PBEsol, with HSE06's band energies predicts that aurous chloride in Cmme (carriers: holes) has a μh (best axis, full matrix elements) of 92 cm²/(V s), a μ(m*_DOS/m0)^(3/2) for holes of 110 cm²/(V s), a hole transport relaxation time τh of 20 fs, a magnitude of the thermoelectric power α for hole doping of 10¹⁸ cm⁻³ within that model of 540 μV K⁻¹, a percentage of hole resistivity due to acoustic phonon scattering (rounded to the nearest 5%) of 5 % and a valence-band DOS mass m*_DOS based on HSE06 band energies of 1.67 mₑ.

r²SCAN gives UO2(SO4) in P31 a high-frequency relative permittivity of 2.81, a lowest optic-mode frequency ω_opt,min of 10 1/cm, a highest zone-centre phonon wavenumber with the longitudinal-optical (LO) correction of 1234 1/cm and a width of the negative-permittivity region between 770 and 1250 cm⁻¹ of 108 1/cm.

DD-r²SCANH with spin-orbit coupling gives CsTl(NO3)2 in R3m a computed band gap of 6.90 eV.

r²SCAN predicts that rock-salt terbium monosulfide (remark: 4f levels left out) has a computed band gap of 0.00 eV.

HSE gives LiLuO2 in I41/amd a high-frequency relative permittivity of 3.44, a frequency of the lowest Γ-point optical mode of 104 1/cm and a highest zone-centre phonon wavenumber with the longitudinal-optical (LO) correction of 696 1/cm.

r²SCAN, from the optical spectrum predicts that BiThTe in P4/nmm has a ħω_p (Drude) of 4.36 eV.

r²SCAN with independent particles and HSE06's gap, at 589 nm gives Zn4Al4Mo3O16 in P63mc a refractive-index anisotropy Δn at 589 nm (when below the direct energy gap) of 0.274 and a n at 589 nm (for ħω < direct Eg) of 2.34.

HSE predicts that Mg2ScTaO6 in R3 has a computed smallest direct gap of 6.31 eV.

HSE gives RbNbWO6 in Imma a computed smallest direct gap of 4.35 eV.

r²SCAN gives AuScO2 in P63/mmc a net spin moment of 0.00 μ_B/atom.

In the lab, ZnTe (F-43m) shows a formation enthalpy of -119.3 kJ/mol (298 K). r²SCAN+rVV10 gives ZnTe in P42/mnm a formation energy from the elements of -0.47 eV atom⁻¹.

r²SCAN predicts that CoPd in P4/mmm has a volumetric mass density of 10.46 g/cc, a formation energy with respect to competing phases of 78 meV atom⁻¹, a crystal binding energy relative to isolated atoms of 4.35 eV atom⁻¹ and a density of states at the Fermi energy of 0.71 per eV per atom.

HSE gives lithium zinc orthogermanate in Pmn21 a computed band gap of 5.04 eV.

isotropic Eliashberg theory in PBEsol gives CaIrP in P213 a Tc (isotropic Migdal–Eliashberg) of 0.0 K.

When SnO2 (P42/mnm) is measured, the volume is 11.92 Å³/atom (diffraction). r²SCAN predicts that SnO2 in I-42d (no spin) has an average volume per atom of 22.4 Å^3/atom.

GGA-PBEsol gives LaAu2In2 in I4/mmm a net spin moment of 0.00 μ_B/atom.

HSE predicts that GaIBr4Cl4 in C2 has a computed smallest direct gap of 2.69 eV.

When Tl2PbHfS4 (C2/c) is measured, the volume is 25.19 Å³/atom (296 K, diffraction). r²SCAN+rVV10 predicts that Tl2PbHfS4 in C2/c has an average volume per atom of 25.2 Å^3/atom.

vdW-DF-cx predicts that ZrBrCl in P-3m1 has a formation energy from the elements of -1.63 eV atom⁻¹.

HSE gives FrLaO2 in P63/mmc an average volume per atom of 21.7 Å^3/atom.

r²SCAN+rVV10 gives zirconium(IV) molybdate in C2/m an effective mass of electrons of 1.09 mₑ.

r²SCAN gives B4P4N4Se3 in P3 an average volume per atom of 27.3 Å^3/atom.

optB86b-vdW predicts that AuSiP in R3m has a net spin moment of 0.00 μ_B/atom.

r²SCAN+rVV10 predicts that Rh3CuSb2 in P-3m1 has an average volume per atom of 15.6 Å^3/atom.

r²SCAN gives potassium lanthanum tetrafluoride in P4/mmm a net spin moment of 0.00 μ_B/atom.

r²SCAN gives CaGa2SiO6 in P-1 a net spin moment of 0.00 μ_B/atom.

r²SCAN+D4 gives BiThO3(IO3) in Pca21 a computed band gap of 2.86 eV.

r²SCAN+rVV10 predicts that PdZrS2 in P3m1 has an average volume per atom of 19.3 Å^3/atom.

PBEsol, harmonic predicts that Ca3Y5P4 in R-3m (element: Ca) has a PBEsol frequency of the lowest zone-center optical mode (imaginary given as negative) of 37 1/cm, an ω_max(Γ) (PBEsol, no NAC) of 317 1/cm, a lowest phonon frequency at cell-doubling q-points (PBEsol, negative if imaginary) of 11 1/cm, a GGA-PBEsol frequency of the leading phonon instability (negative, 0 if absent) of 0 1/cm, a highest phonon frequency calculated with PBEsol of 322 1/cm and an average phonon frequency (PBEsol) of 179 1/cm.

a learned potential, on a structure that the potential relaxed and DFT didn't predicts that Sr2RhH2 in I4/mmm has a volume after relaxation with a machine-learning interatomic potential instead of DFT of 20.78 Å^3/atom, an energy of formation ΔEf from a machine-learned interatomic potential at the geometry optimized with that potential rather than DFT of -0.411 eV atom⁻¹ and a MLP-predicted formation energy with respect to competing phases for a structure relaxed by the MLP only, without DFT of 50 meV atom⁻¹.

rev-vdW-DF2 gives Bi2PoTe2 in R-3m a formation energy from the elements of -0.17 eV atom⁻¹.

HSE predicts that LiAsTe2 in Cc has a computed smallest direct gap of 0.86 eV.